First-principles data

delta-WN [P-6m2], +0.75% shear strain between [0001] and [1-100] by HISS (remark: without LO-TO splitting) → maximum zone-center phonon frequency (no LO-TO splitting) 519 cm-1
Rh4Ni [I4/m] by HSE06 (remark: without LO-TO splitting) → maximum zone-center phonon frequency (no LO-TO splitting) 222 cm-1
Cd6S2Te3Se [P1], at the lattice parameters of Hg6S2Te3Se by r²SCAN (remark: without LO-TO splitting) → maximum zone-center phonon frequency (no LO-TO splitting) 256 cm-1
CsI2 [C2/m], +2.25% shear strain between [010] and [100] by HSE06 (remark: without LO-TO splitting) → maximum zone-center phonon frequency (no LO-TO splitting) 170 cm-1
PbMg3SeTe3 [Pmm2] by PET-MAD-S 1.6 (machine-learned potential) (remark: without LO-TO splitting) → maximum zone-center phonon frequency (no LO-TO splitting) 277 cm-1
Cd3Mg2S3Se2 [R3m] by PBEsol (remark: without LO-TO splitting) → maximum zone-center phonon frequency (no LO-TO splitting) 377 cm-1
wurtzite InP [P63mc] by PET-OMAD-S (machine-learned potential) (remark: without LO-TO splitting) → maximum zone-center phonon frequency (no LO-TO splitting) 321 cm-1; vs experiment: InP (zinc blende, F-43m): highest zone-centre phonon = 302 cm⁻¹ (confocal micro-Raman)
Mg4CdO5 [C2/m] by PET-MAD-S 1.6 (machine-learned potential) (remark: without LO-TO splitting) → maximum zone-center phonon frequency (no LO-TO splitting) 592 cm-1
Mg2SiSe4 [Fd-3m] by optB88-vdW (remark: without LO-TO splitting) → maximum zone-center phonon frequency (no LO-TO splitting) 374 cm-1
Ga5PAs4 [I-4m2] by r²SCAN (remark: without LO-TO splitting) → maximum zone-center phonon frequency (no LO-TO splitting) 357 cm-1
NiAs-type chromous sulfide [P63/mmc], at the lattice parameters of NbS by r²SCAN (remark: doubtful; without LO-TO splitting) → maximum zone-center phonon frequency (no LO-TO splitting) 256 cm-1
platinum monosilicide (PtSi) [P4/nmm] by AM05 (remark: without LO-TO splitting) → maximum zone-center phonon frequency (no LO-TO splitting) 400 cm-1